Cs2CuMnI2Cl4 (Fmmm) by LDA+U (remark: doubtful: it includes the strain energy of another functional's geometry) → energy of mixing ΔE_mix (reference states: Cs2CuMnCl6 and Cs2CuMnI6, both in space group I4/mmm) 28.95 meV atom⁻¹
Sn4GeSi9 (Cm), V_Si (q = 0) (site 8 of 9), 42-atom cell by hybrid DFT (HSE06) (remark: doubtful: a label or description may not fit the structure that was computed) → N(E) within ~0.4 eV of EF 0.130 states/eV per atom
(11-20)-oriented GeS surface (R3m), 9.4 Å film by HSE06@PBE → calculated min. direct gap 1.268 eV [experimental value: bulk GeS (Pnma): smallest direct gap = 1.7 eV (single crystal, 20 K, photoreflectance)]
Cd3HgS4 (Pm-3m) by DFT (r2SCAN) → mass density 6.724 g/cm^3, average nearest-neighbor distance 2.740 Å, lattice constant a 5.479 Å, average distance between Cd and its 6 nearest neighbours 2.740 Å, average distance between Hg and its 6 nearest neighbours 2.740 Å
K2LiCrF6 (Fm-3m), Tl_K, 1 in 8 by DFT (PBEsol) → net spin magnetic moment per cell 12 μ_B, maximum spin magnetic moment on a single atom 2.781 μ_B
(100)-oriented CsNaHgTe2 surface (I-4m2), 9.5 Å film by DFT (r2SCAN) → VBM depth below vacuum 4.29 eV
CuAlTe2 (Pm), two-dimensional crystal, 1 layer by HISS → electron affinity χ 2.98 eV
SnAl2O4 (Ama2), Sn_Al (q = 0), 42-atom cell, from the pure elements by SevenNet-0 (machine-learned potential) → ΔEf 4.97 eV
LaSn2Sb (P4/mmm), As substituting for Sb, 1 in 8 by DFT (r2SCAN) → N(E) within ~0.4 eV of EF 0.555 states/eV per atom
HfPt4Se10 (P-3m1), V_Se (q = 0) (site 3 of 5), 45-atom cell, from the pure elements by r2SCAN+D3(BJ) → ΔEf 2.04 eV
BaMgAu2Al2 (P-3m1), (11-20) surface, 4.5 Å film by mBEEF → N(E) within ~0.2 eV of EF 0.499 states/eV per atom
(010)-oriented Mg3In2Ga surface (Cmmm), 13.6 Å film by DFT (r2SCAN) → average nearest-neighbor distance 2.989 Å, distance between the top and bottom atomic planes of the slab 11.64 Å, smallest interatomic separation 2.913 Å